According to DFT-HSE06, a (110) slab of ZnNaK$_{2}$F$_{6}$ (roughly 9 angstroms thick) has a density of states within about 0.2 eV of the Fermi level of 0.573 states/eV per atom. According to DFT-PBEsol, a N-for-O substitution in ZrLaSbO$_{6}$ (space group P312) (with 5.56% nitrogen) has a net spin moment of the cell of 1 μB and a largest spin moment on one atom of 0.669 μB. At the DFT-PBEsol level, a (110) slab of AgAu$_{2}$Nb (about 8 Å thick, with copper in place of the outermost silver) shows a mean distance to the nearest neighbour of 2.746 Å, a height between the outermost atoms of 6.018 Å and a distance from a replaced site to the nearest atom of the rest of the film of 2.683 Å. At the DFT-PBEsol level, the neutral S vacancy in CuZr$_{2}$S$_{4}$ (space group I4$_{1}$/amd) (28-atom cell, chemical potentials of the pure elements) shows a defect formation energy of 4.14 eV. At the DFT-r2SCAN level, Hf2Ti4NbN7 (space group I4mm) shows a lattice constant a of 3.086 Å and a lattice constant c of 30.62 Å. According to r2SCAN+D3(BJ), In$_{2}$CAt$_{2}$ (space group P-3m1) has a density of states within about 0.4 eV of the Fermi level of 0.312 states/eV per atom. According to DFT-PBEsol, a C-for-Sb substitution in SbTeSe (space group C2/m) (1-in-12 replacement) has a substitution energy of 3.64 eV. According to DFT-PBEsol, GaScY$_{6}$N$_{8}$ (space group R-3m) has a calculated widest gap near the Fermi level of 0.233 eV and a calculated gap between filled and empty levels of 0.233 eV. According to DFT (LDA), a (100)-oriented CrTiN surface (space group P4/nmm) (thickness t = 7.3 Å) (remark: doubtful) has a work function of 3.60 eV. According to MACE-MPA-0 (machine-learned potential), PtK$_{2}$RbO$_{4}$ (space group I-4m2) has an energy of formation of -1.21 eV/atom. According to DFT-PBEsol, a (001)-oriented InNbTi$_{2}$ surface (space group Cmcm) (thickness t = 4.7 Å) (remark: doubtful: the cells may differ in a second way, such as a distortion that only some of them made, so their differences needn't come from the stated change) has a density of states within about 0.2 eV of the Fermi level of 1.311 states/eV per atom. According to vdW-DF3-opt2, the neutral Ca vacancy (next to 6 Cu and 6 P) in Zn$_{2}$Cu$_{2}$Ca$_{3}$P$_{4}$ (space group P-3m1) (33-atom cell, chemical potentials of the pure elements) (remark: doubtful: it includes the strain energy of another functional's geometry) has a defect formation energy of 3.72 eV. At the rMS-RPBEl level, the neutral Bi vacancy in Bi$_{2}$Mn$_{2}$Ca (space group P-3m1) (30-atom cell, chemical potentials of the pure elements) (remark: doubtful: it includes the strain energy of another functional's geometry) shows a defect formation energy of 2.59 eV. At the DFT-r2SCAN level, an Al-for-Zn substitution in ZnYMgCa (space group F-43m) (1-in-8 replacement) shows a substitution energy of -0.34 eV. At the SevenNet-0 (machine-learned potential) level, RuLi$_{2}$Na$_{3}$O$_{4}$ (space group C2) (remark: doubtful: the cell and its end members may not have kept one structure) shows an energy of mixing from Li5RuO4 and Na5RuO4 in the C2/m structure of 54.31 meV/atom. According to LAK, BiMgK (space group P4/nmm) has a calculated widest gap near the Fermi level of 0.638 eV and a calculated gap between filled and empty levels of 0.638 eV. Experiment gives BiMgK (P4/nmm) a band gap of 0.02 eV (single crystal, 5.2 K, scanning tunnelling spectroscopy). According to DFT-PBEsol, a (110)-oriented L21 InNi$_{2}$U surface (thickness t = 9.0 Å) has a net moment of 0.41 μB/atom. At the DFT-PBEsol level, Al$_{3}$NiCo$_{4}$ (space group Cmmm) shows a density of 7.082 g/cm³, a mean distance to the nearest neighbour of 2.409 Å, a lattice constant a of 5.614 Å, a lattice constant b of 7.923 Å, a lattice constant c of 3.958 Å and a mean distance from Co to its 8 nearest neighbours of 2.427 Å. At the HISS level, a (11-20)-oriented KFrI$_{2}$ surface (space group R-3m) (thickness t = 13.0 Å) shows an ionization energy of 6.13 eV. At the DFT-HSE06 level, a Te-for-Zn substitution in CZSiS (space group Pmn2$_{1}$) (1-in-4 replacement) shows a substitution energy of 3.82 eV. According to DFT-PBEsol, V$_{6}$Ni$_{6}$O$_{19}$Cl$_{2}$ (space group P1) (near configuration) has a net spin moment of the cell of 10 μB and a largest spin moment on one atom of 1.446 μB. At the HSE12 level, Al$_{5}$In$_{3}$P$_{8}$ (space group R3m) shows a calculated widest gap near the Fermi level of 2.143 eV and a calculated gap between filled and empty levels of 2.143 eV. At the mBEEF level, a (11-20)-oriented Nb$_{3}$TaC$_{2}$N$_{2}$ surface (space group P-6m2) (thickness t = 6.0 Å) shows a density of states within about 0.2 eV of the Fermi level of 0.530 states/eV per atom. At the mBEEF level, the neutral Ba vacancy in Ga$_{2}$Zn$_{2}$MgBa (space group P-3m1) (simulation box of 24 atoms) shows a density of states within about 0.4 eV of the Fermi level of 0.412 states/eV per atom.